{"formula": "C6I6", "sg": "P21/c", "case": "-0.75% biaxial strain in the (001) plane", "xc": "HSE06+D3", "effective mass of electrons [m₀]": 0.62}
{"formula": "Pb3O4", "sg": "Pbam", "case": "+0.5% uniaxial strain along [100]", "xc": "HSE06", "effective mass of electrons [m₀]": 0.47}
{"formula": "ReNiSn", "sg": "F-43m", "xc": "r²SCAN", "lowest zone-center optical phonon frequency (negative if imaginary) [cm-1]": 148.1}
{"formula": "trigonal Bi2 Mn1 O6", "sg": "P-31m", "xc": "HSE06", "maximum site-projected spin moment [μ_B]": 3.239}
{"formula": "In5AlP3Sb3", "sg": "Amm2", "xc": "BEEF-vdW", "density of states N(E) averaged over approximately EF ± 0.4 eV [states/eV per atom]": 0.398}
{"formula": "Tl2CdSiS4", "sg": "I-42m", "xc": "WC", "calculated E_gap [eV]": 0.9}
{"formula": "hexagonal Al1 C2 Cr2 Mo1", "sg": "P6_3/mmc", "xc": "r²SCAN", "density of states N(E) averaged over approximately EF ± 0.4 eV [states/eV per atom]": 0.497, "spin polarization near EF [%]": 16.42, "Voigt–Reuss–Hill shear modulus [GPa]": 112.3, "polycrystalline Young's modulus (Hill) [GPa]": 274.0, "second-order elastic constant C11 [GPa]": 325.9, "second-order elastic constant C12 [GPa]": 100.2}
{"formula": "orthorhombic Al2 Co2 Ir1 Mn2 Ni1", "sg": "Imma", "xc": "PBEsol", "calculated E_gap [eV]": 0.0}
{"formula": "6H-Ba4Ta2O9", "sg": "P6_3/m", "xc": "r²SCAN", "lattice constant a [Å]": 6.099, "length of lattice vector c [Å]": 16.53, "density [g/cc]": 6.581, "mean distance to the closest neighbouring atom [Å]": 2.156, "minimum first-shell coordination distance d_min of O [Å]": 1.897, "longest O–X distance (X = first-shell neighbor) [Å]": 2.153, "experiment": "a = 6.189, c = 16.128 Å (diffraction)"}
{"formula": "Zr2TiRh3", "sg": "Immm", "xc": "r²SCAN", "volume [Å³/atom]": 17}
{"formula": "tetragonal Hg1 Pb1 S2", "sg": "P4/mmm", "xc": "r²SCAN", "density [g/cc]": 8.250, "mean distance to the closest neighbouring atom [Å]": 2.866, "lattice constant a [Å]": 4.071, "length of lattice vector c [Å]": 5.732, "⟨d⟩ from the Hg site to its 6 NNs [Å]": 2.874}
{"formula": "monoclinic Ba1 Cr1 Cu1 F6", "sg": "C2", "xc": "MS2", "maximum site-projected spin moment [μ_B]": 2.714}